[HSE06 hybrid DFT] CsTe₂O₆ (R-3m): volume = 16 Å³/atom; vs measured: volume 15.55 Å³/atom (298 K, diffraction)
[r2SCAN meta-GGA] Ba₂Ge₃O₈ (C2/m): volume = 14 Å³/atom
[r2SCAN meta-GGA] YAlC (Cmcm): volume = 16 Å³/atom
[r2SCAN meta-GGA] C14 Laves phase LuRe₂: volume = 18 Å³/atom